Computed values

tetragonal NbTa$_2$K$_3$O$_9$ (#123), biaxial ε$_∥$ = -1%, (110) plane by MACE-MPA-0 (machine-learned potential) -> cell volume per atom 13.0 Å³ per atom
monoclinic TaTiSi$_4$ (#12), biaxial ε$_∥$ = +1%, (001) plane by PBEsol -> cell volume per atom 14.5 Å³ per atom
orthorhombic lithium metatantalate (LiTaO$_3$) (#63) by PBEsol -> cell volume per atom 14.0 Å³ per atom [experiment: LiTaO3 (R3c): volume 10.57 Å³/atom (293 K, diffraction)]
Cd4HgSe5 (P3m1), +1.2% biaxial strain in the (0001) plane by CHGNet 0.3.0 (machine-learned potential) -> cell volume per atom 30.4 Å³ per atom
LuNi2Si2 (I4/mmm) by PBEsol -> cell volume per atom 14.1 Å³ per atom
rock-salt tin antimonide, biaxial ε$_∥$ = +1%, (001) plane by r2SCAN -> cell volume per atom 29.5 Å³ per atom [experiment: unstrained SnSb (Fm-3m): volume 28.79 Å³/atom (diffraction)]
Al2PAs (P-4m2) by RPBE -> cell volume per atom 22.8 Å³ per atom
Pt3In5Al (P3m1), -1.5% uniaxial strain along [0001] by PBEsol -> cell volume per atom 20.8 Å³ per atom
hexagonal MoZrS$_4$ (#187) by GFN1-xTB (tight binding) (remark: doubtful: it relaxed to a cell whose proportions differ from the given one's by over 8%) -> cell volume per atom 19.5 Å³ per atom
MnSbS2Br (C2/m), spins ferromagnetic by PBEsol -> cell volume per atom 22.0 Å³ per atom [experiment: MnSbS2Br (C2/m): volume 23.38 Å³/atom (diffraction)]
monoclinic Nb$_4$Pb$_3$Ca$_3$S$_{16}$ (#12) by PBEsol -> cell volume per atom 25.8 Å³ per atom
CdZnSeTe (R3m), -2.4% biaxial strain in the (10-10) plane by LDA -> cell volume per atom 26.4 Å³ per atom
Ba2SmCu3O7 (Pmmm, #47), under biaxial strain of -1.2% in the (001) plane by PBEsol -> cell volume per atom 12.9 Å³ per atom [experiment: unstrained Ba2SmCu3O7 (Pmmm): volume 13.57 Å³/atom (diffraction)]
orthorhombic Ni$_2$GeSi (#26) by r2SCAN -> cell volume per atom 12.6 Å³ per atom
Ba2Cu3O4Cl2 (I4/mmm) by PET-OMAD-S (machine-learned potential) -> cell volume per atom 19.1 Å³ per atom [experiment: volume 19.10 Å³/atom (diffraction)]
orthorhombic AlCuIr (#69) by PBE -> cell volume per atom 14.2 Å³ per atom
β-carborundum by r2SCAN -> cell volume per atom 10.3 Å³ per atom [experiment: volume 10.35 Å³/atom (diffraction)]
L12 Ni$_3$Sn by LDA -> cell volume per atom 12.1 Å³ per atom [experiment: volume 13.03 Å³/atom (diffraction)]
Sn2Si3C2Ge3 (R3m) by PBEsol -> cell volume per atom 19.0 Å³ per atom
monoclinic Al$_6$Cu$_2$Ir (#10), at a pressure of 4 GPa by PET-OMAD-S (machine-learned potential) -> cell volume per atom 15.7 Å³ per atom
trigonal Ga$_3$AsSb$_2$ (#156) by r2SCAN -> cell volume per atom 26.8 Å³ per atom
hexagonal BiInCo$_4$ (#187), at a pressure of 6 GPa by PBEsol -> cell volume per atom 13.4 Å³ per atom
trigonal Cd$_2$Hg$_2$S$_3$Se (#156) by PBEsol -> cell volume per atom 26.0 Å³ per atom
rhombohedral Zn$_2$SeTe (#160) by PBEsol -> cell volume per atom 25.2 Å³ per atom
tetragonal zirconium(IV) oxide, ε_[001] = +3%, uniaxial by PET-OMat-S (machine-learned potential) -> cell volume per atom 11.8 Å³ per atom [experiment: unstrained ZrO2 (P42/nmc): volume 11.13 Å³/atom (diffraction)]
face-centered cubic copper by PBE -> cell volume per atom 12.1 Å³ per atom [experiment: volume 11.81 Å³/atom (diffraction)]
LiGaSSe (I212121) by PBEsol -> cell volume per atom 21.6 Å³ per atom
Ga2AlInO6 (R3), at 6 GPa by PET-MAD-S 1.6 (machine-learned potential) -> cell volume per atom 9.7 Å³ per atom
ScHfCu2 (Pm) by PBE -> cell volume per atom 17.4 Å³ per atom
monoclinic SnSi$_2$O$_6$ (#5) by vdW-DF-cx -> cell volume per atom 13.4 Å³ per atom
2H-copper aluminum dioxide (#194) by r2SCAN -> cell volume per atom 9.9 Å³ per atom [experiment: volume 9.99 Å³/atom (diffraction)]
Ba6SnSiO10 (I-42m) by MACE-MPA-0 (machine-learned potential) -> cell volume per atom 18.4 Å³ per atom